Calculated properties

At the GGA-PBEsol level, hcp cadmium (-1.5% isotropic strain within the (10-10) plane) shows a volume of 21 Å³/atom. As measured, unstrained Cd (P63/mmc) has a volume of 21.59 Å³/atom (diffraction).
At the GGA-PBE level, Sn2CTe6 (space group No. 21) (at a pressure of 1 GPa) shows a volume of 42 Å³/atom.
According to rev-vdW-DF2, ScGe2SbTe5 (space group No. 156) (+0.5% strain applied along the [1-100] axis) has a volume of 29 Å³/atom.
At the vdW-DF-C09 level, GeSnSTe (space group No. 123) (at a pressure of 2 GPa) shows a volume of 25 Å³/atom.
At the GGA-PBEsol level, Mn2ReCSn (space group No. 123) shows a volume of 12 Å³/atom.
According to MACE-MPA-0 (machine-learned potential), Zn2HfSnO6 (space group No. 146) (-2% isotropic strain within the (0001) plane) has a volume of 12 Å³/atom.
At the PBE+U level, BaSmNi2O5 (space group No. 123) shows a volume of 13 Å³/atom.
According to PET-OMat-S (machine-learned potential), Sr2NbZrO6 (space group No. 123) (at a pressure of 10 GPa) has a volume of 13 Å³/atom.
According to DFT-LDA, PtCuAl2 (space group No. 10) (+3% isotropic strain within the (001) plane) has a volume of 14 Å³/atom.
According to GGA-PBEsol, Ni2Sn (space group No. 194) has a volume of 13 Å³/atom.
According to GGA-PBEsol, RbPb2O6I (space group No. 225) has a volume of 16 Å³/atom.
At the DFT-LDA level, SnPbSi6 (space group P-42m) shows a volume of 23 Å³/atom.
According to rigid-ion Morse (force field), Mg2ZnO3 (space group No. 164) has a volume of 9 Å³/atom.
At the GGA-PBEsol level, Ru2B3 (space group No. 194) (+1% isotropic strain within the (0001) plane) shows a volume of 9 Å³/atom. Measurements on unstrained Ru2B3 (P63/mmc) find a volume of 9.36 Å³/atom (diffraction).
At the PET-OMAD-S (machine-learned potential) level, HfTiMoN3 (space group P3m1) shows a volume of 10 Å³/atom.
According to PET-MAD-S 1.6 (machine-learned potential), CdZnSnO4 (space group No. 74) (-1.6% isotropic strain within the (010) plane) has a volume of 13 Å³/atom.
According to rev-vdW-DF2, InBN2 (space group No. 189) has a volume of 12 Å³/atom.
According to GGA-PBEsol, Hg4TeSe2S (space group No. 111) (remark: doubtful) has a volume of 29 Å³/atom.
According to r²SCAN, K3Cu3As2 (space group R-3m) (-1.5% biaxial strain in the (0001) plane) has a volume of 24 Å³/atom.
At the GGA-PBEsol level, Ti2VMn2Zn3 (space group Amm2) (+1% biaxial strain in the (001) plane) (remark: doubtful) shows a volume of 14 Å³/atom.
According to PET-MAD-S 1.6 (machine-learned potential), WMoN2 (space group No. 58) (remark: doubtful: the cells may differ in a second way, such as a distortion that only some of them made, so their differences needn't come from the stated change) has a volume of 10 Å³/atom.
According to vdW-DF-C09, BaPd2Bi2 (space group No. 123) has a volume of 27 Å³/atom.
At the PET-MAD-S 1.6 (machine-learned potential) level, zirconium titanate (space group No. 31) (-2% isotropic strain within the (001) plane) shows a volume of 19 Å³/atom.
At the MACE-MPA-0 (machine-learned potential) level, GeSiO4 (space group No. 173) (-1.5% isotropic strain within the (0001) plane) shows a volume of 17 Å³/atom.